DFT results

monoclinic GeSiO4 (space group No. 4), neutral missing Si atom, 24-atom cell | HSE06@PBE | calculated E_LUMO − E_HOMO: 2.445 eV | total spin magnetic moment of the cell: 4 μ_B | largest single-site spin moment (m_max): 0.592 μ_B
delafossite silver indium oxide (space group No. 166), (11-20) face, 4.9 Å film | vdW-DF-cx | calculated band gap: 0.69 eV; vs experiment: bulk AgInO2 (R-3m): optical gap 1.9 eV (optical onset)
trigonal K2PtC2 (space group No. 164), substitutional Au impurity at the Pt site, under +2% of biaxial strain in the (0001) plane, 16.7% Au | DFT (PBE) (remark: doubtful) | calculated largest energy gap near the Fermi level: 0.735 eV
trigonal HgMgS2 (space group No. 156) | DFT-LDA | electron effective mass m*: 0.09 m₀
ScInAl2N4 (space group P3m1), (11-20) surface, 6.6 Å film | hybrid DFT (HSE06) | calculated direct gap E_g,dir: 2.572 eV
monoclinic Ga2Al3AsSb4 (space group No. 8), neutral missing Ga atom (next to 4 Sb), 30-atom cell | DFT (PBEsol) | average nearest-neighbor outward relaxation at the defect site: -0.388 Å | maximum atomic displacement in the host lattice: 0.455 Å
orthorhombic Li2Sr2CTe (space group No. 31) | HSE06@PBE | calculated largest energy gap near the Fermi level: 1.190 eV | calculated E_LUMO − E_HOMO: 1.190 eV
monoclinic Ga4N3As (space group No. 8) | DFT (PBEsol) | DOS near E_F (about ±0.4 eV): 0.070 states/eV per atom
HfTiSi4 (space group Amm2), neutral Ti-on-Si antisite (site 3 of 4), 30-atom cell | DFT (PBEsol) | DOS near E_F (about ±0.4 eV): 0.379 states/eV per atom
SnPS3 (space group R-3), sheet, 1 layer | PBE0@PBE | E_vac − E_CBM: 3.51 eV
hexagonal FeRu3 (space group No. 194) | PET-OMat-S (machine-learned potential) | G_VRH: 160.5 GPa | aggregate Young's modulus Y (VRH): 400.2 GPa | elastic stiffness c11: 468.8 GPa | elastic stiffness c12: 136.9 GPa | elastic stiffness c13: 153.0 GPa | elastic stiffness c33: 552.2 GPa
CsCl-type CoSi (space group Pm-3m), (110) surface, 11.7 Å film | DFT (PBEsol) | magnetic moment: 0.20 μB per atom